{"formula": "BeZn3S2Se2", "sg": "Amm2", "xc": "PBEsol", "low-frequency dielectric constant": 9}
{"formula": "TiRuNi2", "sg": "P4/mmm", "xc": "HSE06", "calculated bandgap energy [eV]": 0.0}
{"formula": "Ga4CO4", "sg": "I-4", "case": "+1.5% uniaxial strain along [110], other dimensions held", "xc": "PBEsol", "low-frequency dielectric constant": 8}
{"formula": "Rb2O", "sg": "P6_3/mmc", "xc": "SCAN+rVV10", "remark": "doubtful: it relaxed to a cell whose proportions differ from the given one's by over 8%", "ΔHf [eV per atom]": -1.1, "experiment": "Rb2O (Fm-3m): formation enthalpy -339 kJ/mol (298 K)"}
{"formula": "Ti3C2N", "sg": "P-3m1", "case": "+2.4% uniaxial strain along [1-100], other dimensions held", "xc": "SevenNet-l3i5 (machine-learned potential)", "strain-induced change in total energy [meV per atom]": 8.103, "longitudinal stress in uniaxial tension (+) or compression (−) [GPa]": 10.56}
{"formula": "Ta2NbSi2C5", "sg": "P3m1", "xc": "HSE06", "calculated bandgap energy [eV]": 0.0}
{"formula": "WPd2Ag", "sg": "P4/mmm", "case": "+0.75% biaxial strain in the (001) plane", "xc": "PBEsol", "average volume per atom [Å3/atom]": 15}
{"formula": "K3Na2AgTe3", "sg": "Amm2", "xc": "r²SCAN+D4", "average volume per atom [Å3/atom]": 32}
{"formula": "GeSiC", "sg": "P3m1", "case": "at 12 GPa", "xc": "GFN1-xTB (tight binding)", "remark": "without LO-TO splitting", "highest phonon wavenumber at q = 0 (without LO–TO splitting) [cm-1]": 722}
{"formula": "Cd3ZnS3Te", "sg": "Pm", "case": "-1% biaxial strain in the (010) plane", "xc": "Stillinger-Weber (force field)", "softest optical mode frequency at q = 0 (negative if unstable) [cm-1]": 80.06}
{"formula": "AgCoSe2", "sg": "I-42d", "xc": "HSEsol", "electronic density of states near the Fermi level (within about 0.2 eV) [states/eV per atom]": 0.368, "spin polarization near EF [%]": -34.77, "largest single-site spin moment (m_max) [μB]": 2.565}
{"formula": "PdAuIn2", "sg": "P-3m1", "xc": "r2SCAN", "average volume per atom [Å3/atom]": 21}
{"formula": "Ba3Hf2O7", "sg": "I4/mmm", "xc": "r2SCAN", "calculated bandgap energy [eV]": 4.2}
{"formula": "orthorhombic perovskite YInO3", "case": "+0.75% shear strain between [001] and [010]", "xc": "optB86b-vdW", "calculated bandgap energy [eV]": 2.8, "experiment": "unstrained YInO3 (P63cm): band gap 3.8 eV (powder, diffuse reflectance edge)"}
{"formula": "Cs3Rb2CuSb2", "sg": "R-3m", "case": "+4.5% shear strain between [0001] and [11-20]", "xc": "HISS", "calculated bandgap energy [eV]": 1.8}
{"formula": "Mg2CdHgTe4", "sg": "P3m1", "case": "-1% biaxial strain in the (0001) plane", "xc": "HSE06", "remark": "without LO-TO splitting", "highest phonon wavenumber at q = 0 (without LO–TO splitting) [cm-1]": 270}